DFT results

When the (110) surface of HfSnS4 in Imma (5.2 Å film) is calculated with DFT-PBE, the theoretical minimum direct band gap is 1.239 eV.

When a (10-10)-oriented surface of rhombohedral MgZnO2 (magnesium zinc oxide) in R-3m, no. 166 (film thickness 5.3 Å) is calculated with DFT-PBEsol, the theoretical minimum direct band gap is 1.051 eV. When MgZnO2 (alloy, P63mc) is measured, the band gap is 4.5 eV (film).

When rock salt PbSe in Fm-3m, no. 225 is calculated with PW91, the theoretical minimum direct band gap is 0.395 eV. Experimentally, it has a smallest direct gap of 0.29 eV (rocksalt, 300 K, direct).

When a (110)-oriented surface of tetragonal SnS2 (tin sulfide) in I-42d, no. 122 (film thickness 8.7 Å) is calculated with HSE06@PBE, the theoretical minimum direct band gap is 2.622 eV. When bulk SnS2 (P-3m1) is measured, the smallest direct gap is 2.88 eV (optical measurement).

We ran DFT-PBEsol on a (11-20)-oriented surface of rhombohedral ScAlO3 (scandium aluminum oxide) in R3c, no. 161 (film thickness 7.7 Å) and found that its theoretical minimum direct band gap is 3.669 eV.

We ran HSE06@PBE on a sheet of monoclinic In4Se3S in Cm, no. 8 (1L nanosheet) and found that its theoretical minimum direct band gap is 2.448 eV.

When a (11-20)-oriented surface of hexagonal SnGe (tin germanide) in P63mc, no. 186 (d_slab = 8.6 Å, hydrogen termination) is calculated with DFT-r2SCAN, the theoretical minimum direct band gap is 1.454 eV.

We ran rVV10 on the (110) surface of 3C-SiC in F-43m (12.3 Å film, hydrogen-capped) and found that its theoretical minimum direct band gap is 2.003 eV. When bulk SiC (3C, F-43m) is measured, the smallest direct gap is 6.0 eV (298 K).

We ran DFT (LDA) on monoclinic WMoSe4 (tungsten molybdenum selenide) in C2/m, no. 12 and found that its theoretical minimum direct band gap is 1.304 eV. Experiment gives WMoSe4 (alloy, P63/mmc) a smallest direct gap of 1.6 eV (80 K, reflectance).

When a sheet of δ-GaSe (1L nanosheet) is calculated with DFT (LDA), the theoretical minimum direct band gap is 1.995 eV. When GaSe (P63mc) is measured, the band gap is 3.5 eV (film, 1 layer, 77 K, scanning tunnelling spectroscopy).

We ran r2SCAN+rVV10 on monoclinic H4CdZnO4 in P2/m, no. 10 and found that its theoretical minimum direct band gap is 2.548 eV.

When a sheet of SnGeSeTe in P21/m (1 layer) is calculated with GLLB-SC, the theoretical minimum direct band gap is 1.501 eV.

When a (11-20) film of ZnSiPAs (about 8 Å thick (on the ordered crystal's own axes), with Bi for the outermost As) is calculated with DFT-PBEsol (remark: doubtful: the gap is so narrow that the bands may be crossed or inverted), the theoretical minimum direct band gap is 0.197 eV.

When wurtzite MgO in P63mc, no. 186 is calculated with DFT-HSE06, the theoretical minimum direct band gap is 5.095 eV. Experimentally, MgO (Fm-3m) has a band gap of 7.8 eV (direct).

When a (11-20)-oriented surface of trigonal GaAl2P3 (gallium aluminum phosphide) in P3m1, no. 156 (film thickness 7.7 Å) is calculated with PBE0@PBE, the theoretical minimum direct band gap is 2.904 eV.

When Pb2Si3C5 in C2 is calculated with HSE06@PBE, the theoretical minimum direct band gap is 2.765 eV.

We ran HSE06@PBE on alpha-quartz SiO2 and found that its theoretical minimum direct band gap is 7.733 eV. As measured, SiO2 (P42/mnm) has an optical gap of 8.75 eV (single crystal, 290 K, optical absorption threshold).

When a (001) film of MgSiO3 (thickness ~7 Å, Se replacing the outermost O atoms) is calculated with WC, the theoretical minimum direct band gap is 1.021 eV.

When the (100) surface of In2GaP3 in Imm2 (4.0 Å film) is calculated with HSE06@PBE, the theoretical minimum direct band gap is 2.561 eV.

When a (001)-oriented surface of monoclinic HfZrO4 (hafnium zirconium oxide) in P21/m, no. 11 (film thickness 7.1 Å) is calculated with HSE06@PBE (remark: doubtful: the cells may differ in a second way, such as a distortion that only some of them made, so their differences needn't come from the stated change), the theoretical minimum direct band gap is 5.531 eV.

When monoclinic Sb2SeTe2 in Cm, no. 8 is calculated with PBE0@PBE, the theoretical minimum direct band gap is 0.755 eV. In the lab, Sb2SeTe2 (alloy, R-3m) shows a band gap of 0.38 eV (4.2 K, infrared transmission).

When cristobalite-type GeO2 in P41212, no. 92 is calculated with DFT-r2SCAN, the theoretical minimum direct band gap is 4.072 eV. Experimentally, GeO2 (rutile, P42/mnm) has a band gap of 4.68 eV.

When a (10-11)-oriented surface of trigonal CaCd2Sb2 (calcium cadmium antimonide) in P-3m1, no. 164 (film thickness 10.6 Å) is calculated with HSE06@PBE, the theoretical minimum direct band gap is 1.296 eV.

When a sheet of alpha-GeSe in Pnma (1 layer) is calculated with DFT-HSE06, the theoretical minimum direct band gap is 1.544 eV. When GeSe (Pnma) is measured, the smallest direct gap is 1.52 eV (nanostructure, 4 layers, diffuse reflectance).